* CaCuV4O12 in P-1, -0.75% biaxial strain in the (001) plane: PET-OMat-S (machine-learned potential) total energy per atom referenced to zero strain 0.371 meV/atom, average of the two in-plane principal stresses (tension taken as positive) -0.622 GPa
* CoFe in P-3m1, No. 164: DFT-PBEsol (remark: doubtful) net magnetization 0.00 μB per atom [lab value: CoFe (Pm-3m): saturation moment per atom = 2.5 μB (0 K)]
* CoSnS3 in R3c, spins ferromagnetic: DFT (LDA) maximum local spin moment 0.001 μB
* SnSi5Ge6 in Cm: DFT-PBE min. Sn–1NN distance 2.596 Å, maximum first-shell bond length around tin 2.644 Å
* Ta2Nb3N5 in P-6m2: DFT (LDA) (remark: doubtful: it includes the strain energy of another functional's geometry) formation energy -1.79 eV/atom
* ordered W0.25Mo0.75S2 in P-6m2, No. 187, -1% biaxial strain in the (0001) plane: PBE+D3(BJ) directionally averaged hole effective mass (harmonic mean) 0.771 m_0, total energy per atom referenced to zero strain 3.429 meV/atom, average of the two in-plane principal stresses (tension taken as positive) -2.998 GPa
* Zr3SiO8 in P-43m, No. 215, on the lattice of Zr3TiO8: PBE0 computed bandgap energy 6.31 eV
* ordered Ge0.5Si0.5O2 in Cc, No. 9, -0.8% biaxial strain in the (001) plane: DFT-PBE unit cell dimension a 5.091 Å, unit cell dimension b 8.801 Å, unit-cell parameter c 8.544 Å, density 2.859 g/cm^3, average nearest-neighbor distance 1.650 Å, min. Si–1NN distance 1.623 Å
* fluorite-type nickel disilicide, -2% uniaxial strain along [110]: PET-MAD-S 1.6 (machine-learned potential) average volume per atom 12.8 Å^3/atom [lab value: unstrained NiSi2 (Fm-3m): volume = 13.17 Å³/atom (diffraction)]
* Cu2HgSiSe4 in I-4: DFT-PBE unit cell dimension a 5.709 Å, unit-cell parameter c 11.46 Å, density 5.971 g/cm^3, average nearest-neighbor distance 2.413 Å, min. Si–1NN distance 2.345 Å, maximum first-shell bond length around silicon 2.345 Å [lab value: Cu2HgSiSe4 (wurtz-stannite, Pmn21): density = 6.248 g/cm³ (300 K, X-ray)]
* KCoMnO4 in Pmmn: PBE+U net magnetization 0.43 μB per atom
* MoWSSe3 in P3m1, No. 156, -3% uniaxial strain along [0001]: DFT (LDA) directionally averaged hole effective mass (harmonic mean) 0.777 m_0